DFT results

Li2FeO3 (space group Cmc21) (biaxial ε∥ = +1%, (100) plane) was studied in PET-OMat-S (machine-learned potential), where its volume equals 11.3 Å3/atom.
Within revPBE+D3(BJ), 1T-SnSe2 (space group P-3m1) (-1.5% uniaxial strain along [1-100]) is found to have a volume of 24.7 Å3/atom. As measured, unstrained SnSe2 (P-3m1) has a volume of 25.73 Å³/atom (diffraction).
Within PBE, Al2GaP2As (space group P3m1) is found to have a volume of 21.7 Å3/atom.
Within CHGNet 0.3.0 (machine-learned potential), SiSn (space group Fm-3m) is found to have a volume of 24.1 Å3/atom.